Computed values

According to hybrid DFT (HSE06), La$_2$PdIrIn$_4$ (Amm2) has a volume of 23.5 Å³ per atom. At the rVV10 level, BaGaAlSe$_4$ (P4/nbm) (-0.75% biaxial strain in the (001) plane) shows a volume of 29.2 Å³ per atom. According to PET-OMat-S (machine-learned potential), B$_3$PSb$_2$ (P3m1) has a volume of 16.1 Å³ per atom. At the MACE-MPA-0 (machine-learned potential) level, Sn$_2$Zn$_2$SSe$_3$ (R3m) shows a volume of 28.4 Å³ per atom. At the DFT (r2SCAN) level, ScAlN$_2$ (P$\bar{4}$m2) (+2% biaxial strain in the (001) plane) shows a volume of 12.6 Å³ per atom. According to PET-MAD-S 1.6 (machine-learned potential), RuIn$_3$ (P4$_2$/mnm) has a volume of 22.3 Å³ per atom. According to non-SCC DFTB (tight binding), pyrite-type SiO$_2$ has a volume of 7.0 Å³ per atom. Experiment gives SiO2 (P3221) a volume of 12.55 Å³/atom (diffraction). According to vdW-DF3-opt1, Ag$_2$ZnSnS$_3$Se (Cm) has a volume of 23.2 Å³ per atom. According to hybrid DFT (HSE06), CdZnGe2Bi4 (I-4) has a volume of 33.2 Å³ per atom. According to optB88-vdW, CsAlSi (P-6m2) has a volume of 32.9 Å³ per atom. According to DFT (LDA), AlB2-type CaSi$_2$ (at 2.5 GPa) has a volume of 18.7 Å³ per atom. When CaSi2 (P-3m1) at ambient pressure is measured, the volume is 22.25 Å³/atom (diffraction). According to DFT-PBEsol, YScPdCu (Amm2) has a volume of 19.5 Å³ per atom. At the DFT (LDA) level, HfTe$_2$ (P$\bar{3}$m1) shows a volume of 27.5 Å³ per atom. According to SCAN, Si$_2$Al (P4/mmm) has a volume of 15.3 Å³ per atom. At the HSE12s level, Cs2LiIrCl6 (Fm-3m) shows a volume of 26.1 Å³ per atom. According to r2SCANh, scheelite-type YAsO4 (I41/a) has a volume of 11.6 Å³ per atom. Measurements on YAsO4 (I41/amd) find a volume of 12.40 Å³/atom (diffraction). At the DFT (r2SCAN) level, ZrRhPtAu (Pmmm) shows a volume of 16.4 Å³ per atom. According to hybrid DFT (HSE06), HfZrZn$_2$ (P4mm) has a volume of 18.8 Å³ per atom. According to PET-OMAD-S (machine-learned potential), MgPd$_2$Ag (C2/m) has a volume of 15.4 Å³ per atom. According to PET-MAD-S 1.6+D3(BJ) (machine-learned potential), GeAsSe (Pnna) (+3% biaxial strain in the (001) plane) has a volume of 26.4 Å³ per atom. In the lab, unstrained GeAsSe (Pnna) shows a volume of 24.94 Å³/atom (diffraction). According to MACE-MPA-0 (machine-learned potential), ScHfIr$_2$ (Cmmm) (remark: doubtful: it relaxed to a cell whose proportions differ from the given one's by over 8%) has a volume of 17.3 Å³ per atom. At the hybrid DFT (HSE06) level, BaGa$_2$Al$_4$ (Cmmm) shows a volume of 21.2 Å³ per atom. According to DFT (r2SCAN), Ca$_2$Au$_2$PSb (P3m1) (at 3 GPa) has a volume of 22.1 Å³ per atom. According to optB88-vdW, CdHgSeTe (P$\bar{6}$m2) has a volume of 35.2 Å³ per atom. According to MACE-MPA-0 (machine-learned potential), Ru$_4$C$_2$SSe (P$\bar{6}$m2) has a volume of 13.1 Å³ per atom. According to DFT-PBEsol, Mg$_3$FeO$_4$ (Pm$\bar{3}$m) (remark: not the ground state) has a volume of 9.4 Å³ per atom. At the DFT-PBEsol level, La$_2$Ta$_3$NbIr$_4$ (C222) shows a volume of 20.8 Å³ per atom. According to DFT (r2SCAN), Pt$_2$IBr$_3$ (P1) (-1% biaxial strain in the (001) plane) has a volume of 30.3 Å³ per atom. According to DFT-PBEsol, RbMoF$_6$ (R$\bar{3}$) has a volume of 16.6 Å³ per atom. At the LAK level, CdO (Fm-3m) (-1.6% biaxial strain in the (001) plane) shows a volume of 13.5 Å³ per atom. In experiments on unstrained CdO (Fm-3m), the volume is 12.94 Å³/atom (diffraction). According to DFT-PBEsol, Ta$_2$VN$_3$ (P6$_3$/mmc) has a volume of 9.9 Å³ per atom. At the DFT (LDA) level, Sn$_7$Ge$_3$PbSi (P3m1) (at 4.5 GPa) shows a volume of 27.1 Å³ per atom.